Simulation summary

formula & space group & system & theory & remark & result & lab value \\
\hline
BaAg$_2$SiS$_4$ & I$\bar{4}$2m, no. 121 & - & r2SCAN meta-GGA & - & directionally averaged hole effective mass (harmonic mean) 0.530 m₀; maximum zone-centre vibrational frequency of the computational cell 509.9 1/cm & - \\
BeO & P63/m & at 4.5 GPa & r2SCAN meta-GGA & - & lowest optical phonon frequency at Γ (imaginary shown as negative) 241.9 1/cm; Tr(κ$_L$)/3 at 300 K 85.87 W/m·K; κ$_{lat}$ ⊥ c at 300 K 55.91 W/m·K; lattice thermal conductivity κ$_L$ along c at 300 K 145.8 W/m·K; average κ$_L$ at 300 K (isotopically pure) 86.11 W/m·K & BeO (P63mc) at ambient pressure: thermal conductivity = 210 W/(m K) (300 K), thermal conductivity = 260 W/(m K) (ceramic, 293 K); BeO (bromellite, P63mc) at ambient pressure: thermal conductivity = 370 W/(m K) (in the basal plane) \\
MgAl2Se4 & I-42m & - & HSE06 hybrid DFT & - & C$_{33}$ 52.12 GPa; C$_{44}$ 21.72 GPa; Poisson's ratio from the Hill-averaged bulk and shear moduli 0.282 & - \\
aluminum nitride (AlN) & Fm$\bar{3}$m, no. 225 & -1.2% isotropic strain within the (001) plane & AM05 & - & E$_{strained}$ − E$_{unstrained}$ 4.021 meV atom⁻¹; mean in-plane normal stress in the tension-positive convention -6.516 GPa & - \\
Ti3MoGa2 & P4/mmm & - & PET-MAD-S 1.6 (machine-learned potential) & - & Voigt–Reuss–Hill shear modulus 37.07 GPa; isotropic Young's modulus in the Voigt–Reuss–Hill (VRH) scheme 100.9 GPa; C$_{11}$ 159.3 GPa; C$_{12}$ 126.1 GPa; C$_{13}$ 87.91 GPa; C$_{33}$ 171.2 GPa & - \\
BaMoSe$_4$ & I4$_1$/a, no. 88 & - & r2SCAN meta-GGA & without LO-TO splitting & highest-frequency Γ mode without LO–TO splitting 356 1/cm & - \\
HgZn$_4$S$_4$Te & R3m, no. 160 & - & PET-MAD-S 1.6 (machine-learned potential) & without LO-TO splitting & highest-frequency Γ mode without LO–TO splitting 334 1/cm & - \\
Au$_5$Ag & Cmmm, no. 65 & -1% strain applied along the [010] axis & HSE06 hybrid DFT & - & DOS near E$_F$ (about ±0.2 eV) 0.228 states/eV per atom & - \\
211 MAX phase vanadium aluminum carbide & - & -1% isotropic strain within the (10$\bar{1}$0) plane & PET-OMAD-S (machine-learned potential) & - & V/N 11.5 Å³ per atom & - \\
CsPbO$_6$I & P312, no. 149 & - & DFT (PBEsol) & - & Voigt–Reuss–Hill shear modulus 17.41 GPa; isotropic Young's modulus in the Voigt–Reuss–Hill (VRH) scheme 45.98 GPa; C$_{11}$ 111.6 GPa; C$_{12}$ 65.86 GPa; C$_{13}$ 15.95 GPa & - \\
L10 MnNi & P4/mmm & - & DFT (PBEsol) & - & V/N 11.8 Å³ per atom & volume = 11.89 Å³/atom (diffraction) \\
Cd$_2$Zn$_3$S$_2$Se$_3$ & Imm2, no. 44 & -1.5% strain applied along the [010] axis & DFT (PBEsol) & - & E$_{strained}$ − E$_{unstrained}$ 1.105 meV atom⁻¹; σ (uniaxial, tension positive) -1.022 GPa & - \\